Formula; Space group; Case; measured; Functional; Result
TaNbCr4; F-43m; +1% biaxial strain in the (001) plane; -; PBEsol; "density of states within about 0.2 eV of the Fermi level 1.026 states/eV per atom; energy relative to the unstrained cell 2.230 meV/atom; mean in-plane stress, positive in tension 2.730 GPa"
NiAs-type CrSb; P63/mmc; -; ordered moment 2.7 μB (hexagonal, for Cr, neutron diffraction); PBEsol; "density of states within about 0.2 eV of the Fermi level 0.536 states/eV per atom; spin polarisation near the Fermi level 28.43 %; largest spin moment on one atom 2.561 μB"
Pt2AuAg; Pmm2; in the Ni2AuAg lattice; -; PBE; "density of states within about 0.2 eV of the Fermi level 0.458 states/eV per atom; mean Fermi velocity 6.404 10⁵ m/s"
Pd; Im-3m; -; -; PBE; "density of states within about 0.2 eV of the Fermi level 1.346 states/eV per atom; mean Fermi velocity 4.543 10⁵ m/s; energy relative to the fcc structure 45.54 meV/atom"
FeNbTe3; P21/m; AFM, alternating (010) planes; -; PBE+D3(BJ); "density of states within about 0.2 eV of the Fermi level 0.564 states/eV per atom; largest spin moment on one atom 1.948 μB; energy relative to the ferromagnetic start 71.69 meV per Fe atom"
Ti3Ta2Ru4Cu; P4mm; -; -; PBEsol; density of states within about 0.2 eV of the Fermi level 0.465 states/eV per atom
MoVS3Se; P3m1; -0.75% strain applied along the [1-100] axis; -; vdW-DF2; "density of states within about 0.2 eV of the Fermi level 0.179 states/eV per atom; spin polarisation near the Fermi level -47.25 %; largest spin moment on one atom 0.921 μB"
HfZrSe2Te2; Pm; -0.8% strain applied along the [001] axis; -; LDA; "density of states within about 0.2 eV of the Fermi level 0.222 states/eV per atom; energy relative to the unstrained cell 0.566 meV/atom; uniaxial stress, positive in tension -0.747 GPa"
Mg6CuSb; Amm2; -; -; LDA; density of states within about 0.2 eV of the Fermi level 0.316 states/eV per atom
Li2InCd; Fm-3m; at a pressure of 2 GPa; -; r2SCAN; density of states within about 0.2 eV of the Fermi level 0.255 states/eV per atom
Ti4NbN5; C2/m; +2% strain applied along the [100] axis; -; LDA (VWN); density of states within about 0.2 eV of the Fermi level 0.437 states/eV per atom
Mo; -; (001) biaxial strain, ε = +1.5%; -; RPBE; "density of states within about 0.2 eV of the Fermi level 0.637 states/eV per atom; mean Fermi velocity 7.666 10⁵ m/s"
tetragonal ZrAl3; -; -; melting point 1850 K (roughly); r2SCAN; "density of states within about 0.2 eV of the Fermi level 0.253 states/eV per atom; melting point 1930 K"
NiAs-type TiAs; -; (0001) biaxial strain, ε = +1.6%; -; r2SCAN; "density of states within about 0.2 eV of the Fermi level 0.740 states/eV per atom; mean Fermi velocity 3.097 10⁵ m/s; energy relative to the unstrained cell 4.382 meV/atom; mean in-plane stress, positive in tension 2.530 GPa"
GePb3C3Sn; Pmm2; uniaxial strain ∥ [100]: -2.25%, transverse dimensions constant; -; LAK; density of states within about 0.2 eV of the Fermi level 0.163 states/eV per atom
FeB-type TiSi; -; at a pressure of 5 GPa; -; PBE; density of states within about 0.2 eV of the Fermi level 0.297 states/eV per atom